Calculated properties

| crystal | symmetry | case | method | remark | result | observed |
|---|---|---|---|---|---|---|
| α-Cd$_3$P$_2$ | - | - | PBEsol | - | enthalpy of formation -0.02 eV atom⁻¹ | formation enthalpy = -113 kJ/mol, or -0.23425 eV/atom (298 K) |
| Sc4Ag2CuAl | R-3m | - | SevenNet-0 (machine-learned potential) | without LO-TO splitting | highest-frequency Γ mode without LO–TO splitting 199 cm-1 | - |
| Ti$_2$N$_2$Se | P$\bar{3}$m1 | at the lattice parameters of Ti$_2$N$_2$S | PBEsol | - | C33 334.4 GPa; C44 119.1 GPa; Poisson's ratio (Voigt–Reuss–Hill average) 0.319; longitudinal sound speed in the polycrystalline material 7.655 km/s; transverse elastic wave velocity in the polycrystal 3.949 km/s; Debye temperature from elastic wave velocities 577.7 K | - |
| Pt$_3$NiTe$_8$ | R$\bar{3}$m | at the lattice parameters of Pt$_3$NiSe$_8$ | HSE06+D3(BJ) | - | theoretical band-gap energy 0.00 eV | - |
| CoPtPd2 | Pmm2 | - | HSEsol | - | near-Fermi-level density of states (DOS, window half-width ≈ 0.2 eV) 0.470 states/eV per atom; spin polarization ratio near the Fermi energy -25.36 %; largest atomic spin magnetic moment 2.488 μ_B | - |
| BiInO3 | Pna21 | - | HSE06+BSE | - | median of the energy distribution of optical transitions 5.904 eV | - |
| PbSb | R3m | - | r2SCAN+rVV10 | - | V/N 35.9 Å³ per atom | - |
| CS$_2$ | P4$_2$/mnm | pressure: 1.5 GPa | LDA | without LO-TO splitting | highest-frequency Γ mode without LO–TO splitting 1524 cm-1 | CS2 (Cmce) at ambient pressure: highest zone-centre phonon = 1530 cm⁻¹ (ATR infrared) |
| Ti8Co7Ir | I4/mmm | at 16 GPa | MACE-MPA-0 (machine-learned potential) | - | V/N 12.5 Å³ per atom | - |
| NbSn$_2$S$_3$Se$_3$ | R3 | - | r2SCAN | doubtful: the average over energy may be far from the value at the Fermi level itself, and can even change the other way | near-Fermi-level density of states (DOS, window half-width ≈ 0.2 eV) 0.226 states/eV per atom | - |
| Mn$_3$CoNi$_4$ | P4/mmm | ε$_{biax}$ = -1.5% in the (001) plane | MEAM (force field) | - | total energy per atom referenced to zero strain 3.359 meV/atom; mean in-plane stress σ$_∥$ (positive = tensile) -3.206 GPa | - |
| La$_2$CCl$_2$ | P$\bar{3}$m1 | - | rVV10 | - | lowest Γ-point phonon frequency excluding acoustic modes (imaginary reported as negative) -100.6 cm-1 | - |
| C$_{20}$H$_{16}$Br$_2$ | P$\bar{1}$ | pressure: 3 GPa | HSE06+D3 | doubtful | m$_h$* (harmonic average over directions) 2.980 m_0 | - |
| AcCuTeO$_6$ | P312 | - | r2SCAN | - | electron effective mass 1.45 m_0 | - |
| NbS$_2$ | R$\bar{3}$m | -2% [11$\bar{2}$0] uniaxial strain | r2SCAN+D3(BJ) | - | near-Fermi-level density of states (DOS, window half-width ≈ 0.2 eV) 0.575 states/eV per atom; avg. Fermi velocity v$_F$ 4.590 10⁵ m/s; total energy per atom referenced to zero strain 3.499 meV/atom; axial stress under uniaxial loading (tensile positive) -2.966 GPa | - |
| Ta$_4$Pt$_5$Pd | P4/mmm | - | PBEsol+SOC | - | near-Fermi-level density of states (DOS, window half-width ≈ 0.2 eV) 0.640 states/eV per atom | - |
| Mn$_2$Hg$_2$SeTe$_3$ | Cm | - | r2SCAN | - | Mn-site bond length averaged over the 4 nearest neighbours 2.719 Å | - |
| MgTiIrAl | F$\bar{4}$3m | - | r2SCAN | - | electron effective mass 0.86 m_0 | - |
| NbRuN | P4/nmm | - | BEEF-vdW | - | K$_0$ 270 GPa | - |
| Pb$_2$SnS$_2$Te | P3m1 | - | PET-MAD-S 1.6 (machine-learned potential) | - | K$_0$ 49 GPa | - |
| Ta2MoRu8Ni | P3m1 | - | r2SCAN | - | V/N 14.6 Å³ per atom | - |
| CoNi4Al5 | P3m1 | - | MACE-MPA-0 (machine-learned potential) | - | K$_0$ 141 GPa | - |
| Ga$_2$Al$_4$AsP$_5$ | P3m1 | - | PET-OMAD-S (machine-learned potential) | - | lowest Γ-point phonon frequency excluding acoustic modes (imaginary reported as negative) 47.38 cm-1 | - |
| alpha-quartz SiO$_2$ | P3$_2$21 | - | PBEsol | - | density 2.578 g cm⁻³; mean distance to the closest neighbouring atom 1.621 Å; a 4.958 Å; c lattice constant 5.453 Å; minimum nearest-neighbour distance for Si 1.621 Å | density = 2.648 g/cm³ (quartz, single crystal, 298 K), a = 4.9, c = 5.397 Å (α-quartz, single crystal) |
| Al$_2$Se$_3$ | Pna2$_1$ | pressure: 1.5 GPa | PBEsol | doubtful | electron effective mass 0.40 m_0 | - |
| Mo5Ni2 | C2/m | - | CHGNet 0.3.0 (machine-learned potential) | doubtful: it relaxed to a cell whose proportions differ from the given one's by over 8% | V/N 14.5 Å³ per atom | - |
| In3Ag2Co2Sb3 | P3m1 | at 2 GPa | vdW-DF2 | - | near-Fermi-level density of states (DOS, window half-width ≈ 0.2 eV) 0.682 states/eV per atom | - |
| AlB$_6$N$_7$ | R3 | - | PET-OMat-S (machine-learned potential) | without LO-TO splitting | highest-frequency Γ mode without LO–TO splitting 1386 cm-1 | - |
| CdF2 | Pnma | +3% biaxial strain in the (010) plane | PBEsol | doubtful: two programs disagree under PBEsol | m$_h$* (harmonic average over directions) 6.059 m_0 | - |
| PbMnWO$_6$ | P312 | - | BEEF-vdW | - | enthalpy of formation -1.88 eV atom⁻¹ | - |
| Mg$_2$TiCd | P4/mmm | - | PBEsol | - | V/N 19.2 Å³ per atom | - |
| Sb2Se2S | R3m | - | r2SCAN+rVV10 | - | m$_h$* (harmonic average over directions) 0.678 m_0; arithmetic mean of the Voigt and Reuss shear moduli 22.21 GPa; Hill-averaged Young's modulus 55.52 GPa; C11 93.41 GPa; C12 30.17 GPa | - |